| Formula | Symmetry | System | Method | Volume [Å3/atom] | experimental value |
|---|---|---|---|---|---|
| ordered W0.375Mo0.625N | P3m1 | pressurized to 2 GPa | MACE-MPA-0 (machine-learned potential) | 9.9 | - |
| β-Zr | Im-3m | at 1 GPa | rSCAN | 22.6 | Zr (Im-3m) at ambient pressure: volume 23.72 Å³/atom (diffraction) |
| AlB3N4 | Pmm2 | pressurized to 1.5 GPa | LDA | 9.3 | - |
| Pt3IrGe2Si2 | Pm | -1.5% equibiaxial strain in (010) | PBEsol | 15.1 | - |
| TiNbSi4 | F222 | - | PBE | 14.5 | - |
| hcp copper | P6_3/mmc | - | PBE | 12.0 | Cu (Fm-3m): volume 11.79 Å³/atom (293 K, diffraction) |
| RuPtNi2Si4 | Pm | - | PBE | 13.4 | - |
| Na3H6TaO7 | R3 | +0.8% equibiaxial strain in (0001) | PET-MAD-S 1.6+D3(BJ) (machine-learned potential) | 9.6 | - |
| BaPbTiO4 | I4mm | - | LDA+U | 14.2 | - |
| TiNb2N3 | C2/m | C2/m order | r2SCAN | 10.3 | - |
| tetragonal Ba-122 | - | -1% equibiaxial strain in (001) | PET-MAD-S 1.6 (machine-learned potential) | 19.4 | unstrained BaFe2As2 (I4/mmm): volume 20.43 Å³/atom (293 K, diffraction) |
| TiSi2O6 | C2 | +1.6% equibiaxial strain in (001) | rigid-ion Morse (force field) | 14.8 | - |
| Pb4SnSeTe4 | P4mm | - | rev-vdW-DF2 | 30.8 | - |
| Sb | Im-3m | - | r²SCAN+SOC | 26.9 | Sb (R-3m): volume 30.21 Å³/atom (299 K, diffraction) |
| MnNi2Sb | P4/mmm | ordering with P4/mmm symmetry, 33% of pairs unlike | LDA | 13.3 | MnNi2Sb (Fm-3m): volume 13.50 Å³/atom (diffraction) |
| AgSbOS | P3m1 | - | PBEsol | 19.8 | - |